Simulation summary

Calculations on hexagonal Pd$_6$GeSi$_2$ [#189] with DFT-LDA yield a density of states within about 0.2 eV of the Fermi level of 0.221 states/eV per atom.
With GGA-PBE, we obtain for tetragonal Ir$_2$Pd [#139] (uniaxially strained by -1% along [001]) a lattice constant a of 2.764 Å, a lattice constant c of 11.57 Å, a density of 18.44 g/cm³, a mean distance to the nearest neighbour of 2.692 Å, a shortest distance from Ir to its first shell of neighbours of 2.656 Å and a longest distance from Ir to its first shell of neighbours of 2.792 Å.
With GW (G0W0@PBE), we obtain for hexagonal GaN [#194] a calculated smallest direct gap of 2.680 eV. In experiments on GaN (P63mc), the band gap is 3.39 eV (bulk).
With PBE+D3(BJ), we obtain for trigonal Al$_2$B$_4$N$_5$As [#164] (constrained to the Al$_2$B$_4$N$_5$P lattice) a mean distance to the nearest neighbour of 1.808 Å and a mean distance from the As site to its 12 nearest neighbours of 2.772 Å.
With PBE0@PBE, we obtain for PbCdSe2O6 [Pm] a calculated band gap of 4.80 eV.
With GGA-PBEsol, we obtain for Sr2Fe2OS2F2 [I4/mmm] a lattice constant a of 3.925 Å, a lattice constant c of 17.86 Å, a density of 4.890 g/cm³ and a mean distance to the nearest neighbour of 2.305 Å. Experiment gives it a = 4.04, c = 17.998 Å (293 K, X-ray diffraction).
Calculations on HgInAlTe4 [I-4] with GGA-PBEsol yield a lattice constant a of 6.128 Å, a lattice constant c of 12.25 Å, a density of 6.159 g/cm³ and a mean distance to the nearest neighbour of 2.691 Å.
Calculations on monoclinic GeSi$_{11}$ [#8] (constrained to the SnSi$_{11}$ lattice) with GFN1-xTB (tight binding) (remark: doubtful) yield a mean electron mass of 0.37 electron masses.
Calculations on orthorhombic Li$_7$Pb$_2$ [#65] with GGA-PBEsol yield a density of states within about 0.4 eV of the Fermi level of 0.203 states/eV per atom.
Calculations on orthorhombic Be$_3$CuO$_4$ [#38] with GGA-PBEsol (remark: doubtful: it includes the strain energy of another functional's geometry) yield an energy of formation of -2.10 eV per atom.
With DFT-LDA, we obtain for orthorhombic Mn$_2$FePdNi$_{12}$ [#47] a density of states within about 0.4 eV of the Fermi level of 1.217 states/eV per atom, a spin polarisation near the Fermi level of -19.04 % and a largest spin moment on one atom of 2.900 μB.
With GGA-PBE, we obtain for orthorhombic CdZn$_5$O$_6$ [#25] ((001) biaxial strain, ε = +2.4%) an energy relative to the unstrained cell of 3.876 meV/atom and a mean in-plane stress, positive in tension of 1.959 GPa.
Calculations on rhombohedral LaYAl$_2$O$_6$ [#155] ((0001) biaxial strain, ε = -1.2%) with HSE06@PBE yield a calculated band gap of 6.58 eV.
Calculations on orthorhombic Ga$_3$AlAs$_3$Bi [#38] with GFN1-xTB (tight binding) (remark: without LO-TO splitting) yield a top optical phonon of 258 cm⁻¹.
Calculations on FeSi-type CoGe (at 15 GPa) with DFT-LDA yield a volume of 10.8 Å³ per atom.
With GGA-PBEsol, we obtain for a 2D sheet of HfSe$_2$ an electron affinity of 5.04 eV.